LDA gives the STm (001) surface in Fm-3m (5.5 Å film) a calculated band-gap energy of 0.00 eV.
LDA gives the (110) surface of NiZnAl4 in I41/amd (6.1 Å film) a calculated band-gap energy of 0.00 eV.
PBEsol predicts that a 2D form of O3PdTe in P21/m (2 layers) has a calculated band-gap energy of 0.73 eV.
HSE06 gives the N3WY (100) surface in Ama2 (5.6 Å film) a calculated band-gap energy of 2.66 eV.
HSE06 predicts that the (10-11) surface of Yb5Si3 in P63/mcm (7.1 Å film) has a calculated band-gap energy of 0.00 eV.
rev-vdW-DF2 gives the CrRu2 (100) surface in Pnma (10.3 Å film) a calculated band-gap energy of 0.00 eV.
HISS gives CuAsTe3 in Cmc21 a calculated band-gap energy of 0.41 eV.
HSE06 gives BeCl6GeKNa in R3 a calculated band-gap energy of 5.34 eV.
v2-sregTM gives Ag5Cu3 in C2/m a calculated band-gap energy of 0.00 eV.
HSE06 predicts that InMg2N in P63/mmc has a calculated band-gap energy of 0.00 eV.
PBEsol gives BCuIr in Fdd2 a calculated band-gap energy of 0.00 eV.
HSE06 predicts that the (110) surface of In2NAs in Pmc21 (16.9 Å film) has a calculated band-gap energy of 0.56 eV.
PBEsol predicts that B2CoNi in C2/m has a calculated band-gap energy of 0.00 eV.
HSE06 predicts that the (100) surface of LaAuO3 in P21/m (3.8 Å film) has a calculated band-gap energy of 3.34 eV.
r2SCAN+rVV10 predicts that CoPdPt2Se6 in R-3 has a calculated band-gap energy of 0.00 eV.
r²SCAN predicts that the (100) surface of CuCN2 in Cmcm (4.5 Å film) has a calculated band-gap energy of 0.00 eV.
HSE06 gives the (11-20) surface of FeIr2Pd in R-3m (8.1 Å film) a calculated band-gap energy of 0.00 eV.
vdW-DF-cx predicts that the Ag2BaSe2SiTe2 (100) surface in C2 (11.0 Å film) (remark: doubtful: the cells may differ in a second way, such as a distortion that only some of them made, so their differences needn't come from the stated change) has a calculated band-gap energy of 1.46 eV.
HISS gives the PdSSn (010) surface in Pca21 (12.2 Å film) (remark: doubtful: the k-points may have missed a band edge, or a crossing of bands) a calculated band-gap energy of 0.31 eV.
r²SCAN gives the Al2Ru (100) surface in Fddd (8.2 Å film) a calculated band-gap energy of 0.00 eV. In experiments on bulk Al2Ru (Fddd), the band gap is 0.3 eV (polycrystal, 95% dense, Arrhenius fit of resistivity above 500 K).
HSE06 gives the (110) surface of Rh5CuAl4 in P4/mmm (6.3 Å film) a calculated band-gap energy of 0.00 eV.
r²SCAN predicts that the (110) surface of MgIrCoAl in F-43m (16.8 Å film) (remark: doubtful) has a calculated band-gap energy of 0.00 eV.
HSE12s+SOC gives the AuBaSc (100) surface in P4/nmm (14.5 Å film) a calculated band-gap energy of 0.00 eV.
rMS-RPBEl gives Mo2V in P21/m a calculated band-gap energy of 0.00 eV.
HISS predicts that the Ag2AlY (110) surface in Fm-3m (4.8 Å film) has a calculated band-gap energy of 0.00 eV.
HSE06 gives Au3Ga2Pd3 in P-62m a calculated band-gap energy of 0.00 eV.
r2SCAN+D3(BJ) gives a 2D form of Hf3Se4TaTe4 in Cm (1 layer) a calculated band-gap energy of 0.00 eV.
HISS gives PtCoRh4Al6 in Amm2 a calculated band-gap energy of 0.00 eV.
PBEsol gives the (001) surface of NbMn4P2 in P42/mnm (9.0 Å film) a calculated band-gap energy of 0.00 eV.
r2SCAN+SOC predicts that TeTi5 in Cmmm has a calculated band-gap energy of 0.00 eV.
HSE06 predicts that AlCuHfIr in F-43m has a calculated band-gap energy of 0.00 eV.
HSE12 gives the (010) surface of Y2Zr2O7 in C2/m (9.4 Å film) a calculated band-gap energy of 5.55 eV.